Simulation summary

When Ag5Pt in Pmmm is calculated with PBEsol, the ΔHf is 0.00 eV/atom.
We ran r2SCAN on Au4PdIn in C2/m and found that its ΔHf is -0.18 eV/atom.
When ScPdCuZn in F-43m is calculated with mBEEF, the ΔHf is -0.56 eV/atom.
We ran WC on KHCl2 in R-3m, rhombohedral and found that its ΔHf is -1.31 eV/atom.
We ran rev-vdW-DF2 on Ba2LaPt3Sn3 in R32, rhombohedral and found that its ΔHf is -0.83 eV/atom.
When InGa2NSb2 in Cm, monoclinic is calculated with r2SCAN, the ΔHf is -0.02 eV/atom.
We ran SCAN on Ti4CuInC2 in P-6m2, hexagonal and found that its ΔHf is -0.65 eV/atom.
We ran r2SCAN on Ti3Ta2NbMn3Ru3 in Cmm2, orthorhombic and found that its ΔHf is -0.43 eV/atom.
We ran MACE-MPA-0 (machine-learned potential) on HfPt in P21/m and found that its ΔHf is -1.14 eV/atom. Measurements on HfPt (Cmcm) find a formation enthalpy of -226 kJ/mol (experimental value quoted from Gachon et al.).
When CoAu2CuSn2 in Immm, orthorhombic is calculated with HSE06 (remark: not the ground state; doubtful), the ΔHf is -0.08 eV/atom.
We ran HSE06 on TaZr3CN3 in P4mm, tetragonal and found that its ΔHf is -1.45 eV/atom.
We ran r2SCAN on HPbOI in C2/m, monoclinic (remark: doubtful: it includes the strain energy of another functional's geometry) and found that its ΔHf is -1.14 eV/atom.